First-principles data

We ran HISS on Nb$_3$Fe$_8$Zn in P3m1, No. 156 (remark: not the ground state; doubtful) and found that its volume is 14.3 Å³/atom.
When fcc Ti is calculated with PBEsol, the volume is 16.6 Å³/atom. Experiment gives Ti (P63/mmc) a volume of 17.66 Å³/atom (diffraction).
When UMn2 in Cmcm is calculated with PET-OMat-S (machine-learned potential) (remark: doubtful: it relaxed to a cell whose proportions differ from the given one's by over 8%), the volume is 14.2 Å³/atom. When UMn2 (Fd-3m) is measured, the volume is 15.23 Å³/atom (diffraction).
When cubic HfO$_2$ in Fm$\bar{3}$m, No. 225 is calculated with MACE-MPA-0 (machine-learned potential), the volume is 10.9 Å³/atom. In the lab, it shows a volume of 11.15 Å³/atom (diffraction).
We ran rVV10 on C8H7BrO2 in P-1 (-1% biaxial strain in the (001) plane) and found that its volume is 10.3 Å³/atom. Measurements on unstrained C8H7BrO2 (P-1) find a volume of 10.70 Å³/atom (173 K, diffraction).
When C$_2$N$_2$Se$_3$ in Pnma, No. 62 (at 1 GPa) is calculated with LDA, the volume is 18.1 Å³/atom. In the lab, C2N2Se3 (Pnma) at ambient pressure shows a volume of 21.99 Å³/atom (diffraction).
When CsY2TlTe4 in P-6m2 is calculated with WC, the volume is 35.1 Å³/atom.
We ran PET-OMat-S+D3(BJ) (machine-learned potential) on XeC$_2$O$_4$F$_2$ in C2/m, No. 12 and found that its volume is 18.8 Å³/atom.
We ran PET-OMat-S+D3(BJ) (machine-learned potential) on TaNb$_3$As$_2$P$_2$ in Cm, No. 8 and found that its volume is 16.4 Å³/atom.
We ran BEEF-vdW on rock-salt YN in Fm$\bar{3}$m, No. 225 and found that its volume is 14.8 Å³/atom. Measurements on it find a volume of 14.50 Å³/atom (diffraction).
When ScAgSnS4 in Imma is calculated with HSE06, the volume is 22.3 Å³/atom.
When FeTi$_2$BiO$_6$ in I4mm, No. 107 is calculated with PET-OMat-S (machine-learned potential), the volume is 14.5 Å³/atom.
When C$_3$H$_5$AuClN in P2$_1$/m, No. 11 (at 8 GPa) is calculated with MACE-MPA-0+D3(BJ) (machine-learned potential), the volume is 9.8 Å³/atom.
When Cu$_2$HgGeSe$_2$Te$_2$ in Amm2, No. 38 (+2.4% [100] uniaxial strain) is calculated with r²SCAN, the volume is 26.1 Å³/atom.
When PbHgTe$_2$ in C2/m, No. 12 (C2/m site ordering) is calculated with MACE-MPA-0 (machine-learned potential), the volume is 34.0 Å³/atom.
When Be$_2$Mg$_3$Se$_2$Te$_3$ in R3m, No. 160 ((0001)-plane biaxial strain: -1%) is calculated with PBEsol, the volume is 25.6 Å³/atom.